Simulation summary

Compound; Space group; Case; Method; Remark; Result; expt.
CoCuGe4Mn2Y2; C222; -; MACE-MPA-0 (machine-learned potential); -; "shear modulus (VRH average) 51.54 GPa; polycrystalline Young's modulus (Hill) 131.4 GPa; νH 0.275; polycrystalline P-wave velocity 4.933 km/s; vt (polycrystal) 2.748 km/s; Debye temperature ΘD from the average sound velocity 354.0 K"; -
Mg8Ni3Rh; C2/m; -; SevenNet-l3i5 (machine-learned potential); -; "shear modulus (VRH average) 22.53 GPa; polycrystalline Young's modulus (Hill) 59.29 GPa; highest Gamma-point phonon wavenumber of the calculated cell 275.9 1/cm; enthalpy of mixing ΔH_mix from the I4/mmm end members Mg2Rh and Mg2Ni 4.446 meV per atom; νH 0.316; polycrystalline P-wave velocity 4.657 km/s"; -
Ge3S2Se4; P-3m1; -; DFT-r2SCAN; doubtful: it includes the strain energy of another functional's geometry; ΔHf -0.18 eV/atom; -
AgSc2AsSe2; I-4m2; +3% uniaxial strain along [100], other dimensions held; DD-r2SCANH; -; calculated energy band gap 2.16 eV; -
HgK2Se; Fm-3m; -; DFT-PBEsol; without LO-TO splitting; maximum zone-center phonon frequency (no LO-TO splitting) 127 1/cm; -
CdPb2Se4Sn; R-3m; -; TPSSh; -; calculated energy band gap 0.59 eV; -
As2Ca2KRb; P4mm; -; DFT-PBEsol; -; compression modulus 23 GPa; -
Br5FHfRb2; I4mm; -; r2SCAN+D3(BJ); without LO-TO splitting; maximum zone-center phonon frequency (no LO-TO splitting) 564 1/cm; -
Al2NP; Pmn21; +1.5% biaxial strain in the (001) plane; DFT-r2SCAN; -; volume per atom 14.9 Å3/atom; -
GaTa2; I4/mmm; -; N12; -; volume per atom 16.8 Å3/atom; -
CdMg2Se4Zn; Cm; biaxially strained by +2% in the (010) plane; DFT-PBEsol; -; "strain-induced change in total energy 5.451 meV per atom; average in-plane stress (tensile positive) 1.703 GPa"; -
O4TaY; I41/amd; in the YVO4 lattice; DFT-HSE06; -; calculated minimum direct band gap 6.417 eV; unstrained O4TaY (C2/c): band gap 5.0 eV (transmittance)
AlTaO4; F-43m; -; MACE-MPA-0+D3(BJ) (machine-learned potential); -; ΔHf -2.97 eV/atom; -
Na2AgInSe2; P-6m2; -; DFT-PBEsol; -; ΔHf -0.44 eV/atom; -
SrZn4Pd; P-6m2; -; SevenNet-l3i5 (machine-learned potential); -; ΔHf -0.41 eV/atom; -
AgY3Zn2; P4/mmm; -; DFT-r2SCAN; -; ΔHf -0.39 eV/atom; -
Mg4S4SeTeZn2; Cm; -; DFT-HSE06; without LO-TO splitting; maximum zone-center phonon frequency (no LO-TO splitting) 349 1/cm; -
CNRb; Pmmn; -; DFT-r2SCAN; -; ΔHf -0.41 eV/atom; CNRb (Fm-3m): formation enthalpy -117 kJ/mol (298.15 K)
Al3Nb2Pt; Cmmm; biaxially strained by -1% in the (001) plane; PBEsol+DMFT; -; calculated energy band gap 0.00 eV; -
VFeF6; R-3; -2% biaxial strain in the (0001) plane; HSE12; -; net magnetization 0.38 μB/atom; -
HfTiAuCu; P4mm; -; r2SCAN+rVV10; -; volume per atom 16.5 Å3/atom; -
In4N4SZn; R3m; -; r2SCAN+rVV10; -; ΔHf -0.29 eV/atom; -
MgAg2SnSe4; I-42m; +1% biaxial strain in the (100) plane; DFT-HSE06; -; "unit-cell edge length c 12.60 Å; calculated density 5.042 g/cm^3; avg. NN distance rNN 2.590 Å; d_min(Mg–first shell) 2.611 Å; longest Mg bond length in the first coordination shell 2.611 Å; strain component in the direction normal to (100) -1.462 %"; -
AlInLa2O6; R-3; -; CAM-B3LYP; -; volume per atom 12.5 Å3/atom; -